First-principles data

PBE predicts that ZnSO4 (space group C2221, No. 20) has an average volume per atom of 15.4 Å3/atom. In experiments on ZnSO4 (Pnma), the volume is 11.55 Å³/atom (diffraction).
r²SCAN+rVV10 gives Ge2Te3 (space group Fdd2, No. 43) an average volume per atom of 34.8 Å3/atom.
PBE gives Pd6AlGe2 (space group P-62m, No. 189) an average volume per atom of 15.3 Å3/atom.
r2SCAN gives LiRh (space group P-6m2, No. 187) an average volume per atom of 13.1 Å3/atom.
r²SCAN+D3 gives Ca(OH)2·5H2O (space group P1, No. 1) an average volume per atom of 7.2 Å3/atom.
r2SCAN predicts that NeV2S4 (space group C2/m, No. 12) has an average volume per atom of 23.3 Å3/atom.
r2SCAN predicts that ZrPtGe (space group P-62m, No. 189) has an average volume per atom of 17.2 Å3/atom. When ZrPtGe (Pnma) is measured, the volume is 16.91 Å³/atom (295 K, diffraction).
r2SCAN gives Na2MgC4 (space group I-42d, No. 122) an average volume per atom of 20.6 Å3/atom.
PBE gives K2ThAs2 (space group P-3m1) an average volume per atom of 40.9 Å3/atom.
r2SCAN gives La2Al3I15 (space group R32, No. 155) an average volume per atom of 70.7 Å3/atom.
r²SCANh predicts that chalcopyrite CuAlSe2 (space group I-42d) has an average volume per atom of 21.6 Å3/atom. In experiments on it, the volume is 21.54 Å³/atom (diffraction).
r2SCAN gives MnPd2Zn (space group I4/mmm, No. 139) an average volume per atom of 14.4 Å3/atom.
PBE gives CsPdF3 (space group Pm-3m, No. 221) an average volume per atom of 17.3 Å3/atom.
r²SCAN+rVV10 gives CaZn2Ge2 (space group I4/mmm) an average volume per atom of 18.9 Å3/atom. Experiment gives it a volume of 19.23 Å³/atom (diffraction).
r2SCAN gives InWO4 (space group P-1) an average volume per atom of 11.9 Å3/atom.
r²SCAN+U gives Ba2FeMoO6 (space group I4/mmm) an average volume per atom of 13.5 Å3/atom. When Ba2FeMoO6 (Fm-3m) is measured, the volume is 13.13 Å³/atom (diffraction).